Simulation summary

formula  space group  case  method  remark  result  measured
bct Sn  #139  -  PBEsol  -  maximum phonon frequency at Γ (simulation cell) 109.5 cm-1  -
Na$_{2}$HgO$_{2}$ (sodium mercury oxide)  #139  -  PBEsol  -  G$_{VRH}$ 23.66 GPa; E$_{VRH}$ 60.79 GPa; C$_{11}$ 75.57 GPa; C$_{12}$ 18.77 GPa; C$_{13}$ 23.16 GPa  -
Ti$_{2}$AlN (titanium aluminum nitride)  #194  biaxial ε$_{∥}$ = -1.2%, (0001) plane  WC  -  computed electronic band gap 0.00 eV  unstrained Ti2AlN (MAX phase, P63/mmc): band gap 0 eV (a metal, no gap)
Ca$_{3}$BN$_{3}$  #123  biaxial ε$_{∥}$ = -1.2%, (001) plane  PBEsol  -  volume 14.0 Å³ per atom  unstrained Ca3BN3 (P4/mmm): volume 14.78 Å³/atom (diffraction)
delta-TiH2  Fm-3m  -  PET-OMAD-S (machine-learned potential)  -  volume 7.0 Å³ per atom  volume 7.42 Å³/atom (diffraction)
hcp Cd  P63/mmc  -  PBEsol  without LO-TO splitting  highest phonon wavenumber at q = 0 (without LO–TO splitting) 115 cm-1  -
ordered MoAs$_{0.5}$P$_{0.5}$  #187  -  PET-OMAD-S (machine-learned potential)  -  lowest zone-center optical phonon frequency (negative if imaginary) 181.3 cm-1  -
intermetallic Li$_{3}$In$_{2}$  #166  -  PW91  -  formation enthalpy -0.32 eV per atom  formation enthalpy -130.5 kJ/mol (298 K, solution calorimetry in liquid tin)
layered lithium cobalt oxide  -  -  PBEsol  -  G$_{VRH}$ 91.94 GPa; E$_{VRH}$ 231.6 GPa; C$_{11}$ 369.5 GPa; C$_{12}$ 113.6 GPa; C$_{13}$ 75.91 GPa; C$_{33}$ 225.5 GPa  shear modulus 80 GPa (pulse-echo ultrasound), Young's modulus 191 GPa (nanoindentation)
Pt  Fm-3m  +1.2% shear strain between [110] and [001]  PBEsol  -  ⟨d$_{NN}$⟩ 2.759 angstrom; smallest first-neighbour distance of platinum 2.759 angstrom; distance from Pt to its farthest first-shell neighbor 2.782 angstrom  -
WRuSi (tungsten ruthenium silicide)  #216  -  r2SCAN  -  lowest zone-center optical phonon frequency (negative if imaginary) 208.4 cm-1  -
intermetallic BaSn  #63  -  PBEsol  doubtful  electron-phonon coupling constant λ 0.184; electronic MFP λ$_{e}$ (T = 300 K) 9.018 nm  -
GaAl3As4  P-43m  -  PBEsol  without LO-TO splitting  highest phonon wavenumber at q = 0 (without LO–TO splitting) 371 cm-1  -
hexagonal close-packed Zr  -  -  PBEsol  doubtful  Fermi-surface average of v$_{F}$ 3.086 10⁵ m/s  -
rhombohedral Al4C3  R-3m  -2.4% biaxial strain in the (0001) plane  PET-OMat-S (machine-learned potential)  -  lowest zone-center optical phonon frequency (negative if imaginary) 157.8 cm-1; average κ$_{L}$ at 300 K 29.85 W m⁻¹ K⁻¹; κ$_{lat}$ ⊥ c at 300 K 33.72 W m⁻¹ K⁻¹; κ$_{L}$ along the c axis at 300 K 22.10 W m⁻¹ K⁻¹; orientation-averaged phonon thermal conductivity at 300 K for isotopically pure material 29.93 W m⁻¹ K⁻¹  -
VNbCN  R3m  -  PBEsol  -  ab-plane electron-phonon resistivity at 300 K 44.62 micro-ohm cm; ρ$_{ph}$(300 K) along c 76.58 micro-ohm cm; electron-phonon coupling constant λ 1.043; electronic MFP λ$_{e}$ (T = 300 K) 1.886 nm  -